1. PbNdMgOsO$_{6}$ (P2$_{1}$, No. 4): r2SCAN (remark: 4f moments left out) maximum on-site magnetic moment 1.31 μ_B, saturation magnetization 0.00 T, energy by which FM order is favored over the best competing order -42 meV per magnetic atom
2. Nb$_{5}$N$_{4}$ (Cm, No. 8): r2SCAN crystal density 8.19 g cm⁻³, decomposition energy (negative if stable) 48 meV per atom, cohesive energy of the solid 6.90 eV per atom, density of states at the Fermi level 0.21 per eV per atom
3. HfSnN$_{2}$ (R3m, No. 160): r2SCAN+rVV10 enthalpy of formation -0.84 eV per atom
4. ZnMnO$_{2}$ (I-42d, No. 122): r2SCAN+U energy lowering from the most stable collinear to a spiral spin structure 0.0 meV per magnetic atom, portion of the energy cost of twisting the magnetic order offset by frustrated couplings 15 %, angular deviation δθ from collinearity for the nearest twisted spin pair in the magnetic spiral 0.00 °, magnitude of the spin-spiral wave vector q 0 ° per nm
5. MnFeB$_{2}$ (Amm2, No. 38): r2SCAN total magnetic moment per atom 1.10 μ_B/atom; vs expt.: MnFeB2 (alloy, Pnma): saturation moment per atom = 0.6816 μB (magnetometry)
6. NiCu$_{4}$P$_{2}$ (Cmcm, No. 63): r2SCAN+rVV10 mean atomic volume 12.7 Å3/atom
7. SrLa2MnO6 (P21/c): r2SCAN+U enthalpy of formation -3.10 eV per atom
8. MgScAlSe$_{4}$ (Imma, No. 74): HSE06 theoretical bandgap energy 1.41 eV